Simulation summary

At the HSE12 level, a (0 1 0)-oriented surface of BaZnO2 (space group Pna21) (7.3 Å thick layer) shows a calculated smallest direct gap of 3.974 eV.
According to HSEsol, a film, in (110) orientation, of AgBr (~14 Å thick, outermost Ag replaced by Rb) has a calculated smallest direct gap of 2.050 eV.
According to HSE06, the (010) surface of Rb2CaZn2S4 (space group C2/m) (7.9 Å film) has a calculated smallest direct gap of 2.463 eV.
According to HLE17, a 2D slab of HfSnS4 (space group C2/c) (2-layer-thick film) has a calculated smallest direct gap of 1.500 eV.
According to HISS+SOC, a (11-20)-oriented surface of Pb2SnSeTe2 (space group P3m1) (8.9 Å thick layer) has a calculated smallest direct gap of 1.219 eV.
According to HISS, a (11-20)-oriented surface of CdZn3Te4 (space group R3m) (8.7 Å thick layer) has a calculated smallest direct gap of 2.837 eV.
According to r2SCAN+D3(BJ), the (010) surface of Al3B2P4As (space group Cm) (5.3 Å film) has a calculated smallest direct gap of 0.288 eV.
According to N12-SX, Li2TeS3 (space group P21/c) has a calculated smallest direct gap of 1.361 eV. In the lab, it shows an optical gap of 1.95 eV (at an unstated temperature, from the optical absorption spectrum).
At the r2SCAN level, a (1 0 0)-oriented surface of Rb2UO4 (space group I4/mmm) (6.5 Å thick layer) shows a calculated smallest direct gap of 0.295 eV.
According to TASK, Mg2Ta2O7 (space group P-1) has a calculated smallest direct gap of 5.308 eV.
At the HSE12 level, a (1 1 0)-oriented surface of Sc3MoN4 (space group P2/c) (7.9 Å thick layer) shows a calculated smallest direct gap of 0.914 eV.
At the HISS+SOC level, a (0 1 0)-oriented surface of Cs2Li3Br5 (space group C2/m) (8.7 Å thick layer) shows a calculated smallest direct gap of 5.741 eV.
According to r2SCAN+rVV10, a 2D slab of Hf2S3Se (space group Pm) (2-layer-thick film) has a calculated smallest direct gap of 1.228 eV.
According to optB88-vdW, a 2D slab of PtSSe (space group R-3m) (4-layer-thick film) has a calculated smallest direct gap of 0.961 eV.
According to HSEsol, MgHgZnS3 (space group Imm2) has a calculated smallest direct gap of 2.142 eV.
At the HSE06 level, a (1 1 0)-oriented surface of Cs5HBr4 (space group I4/mmm) (10.7 Å thick layer) shows a calculated smallest direct gap of 3.576 eV.